formula & symmetry & system & theory & remark & result & measured \\
\hline
Ni3CdCs4F12 & R-3m & - & r2SCAN+U & - & volume per atom 16.7 A^3/atom & volume 16.70 Å³/atom (diffraction) \\
ZnSiP & Cm & - & r2SCAN+rVV10 & - & mean phonon frequency ⟨ω⟩ for Zn atoms 141 1/cm; mean phonon frequency ⟨ω⟩ for Si atoms 322 1/cm; mean phonon frequency ⟨ω⟩ for P atoms 299 1/cm & - \\
Ti2La5O12 & C2/m & - & r²SCAN & has imaginary modes; may be too low, without LO-TO splitting & max. phonon frequency 637 1/cm & - \\
MgPtB2O6 & R-3 & conduction-band electrons & HSE06 with spin–orbit coupling & - & S (300 K, doping 1e+18 cm⁻³) -780 uV/K; S (300 K, doping 1e+19 cm⁻³) -582 uV/K; S (300 K, doping 1e+20 cm⁻³) -384 uV/K; S (300 K, doping 1e+21 cm⁻³) -191 uV/K & - \\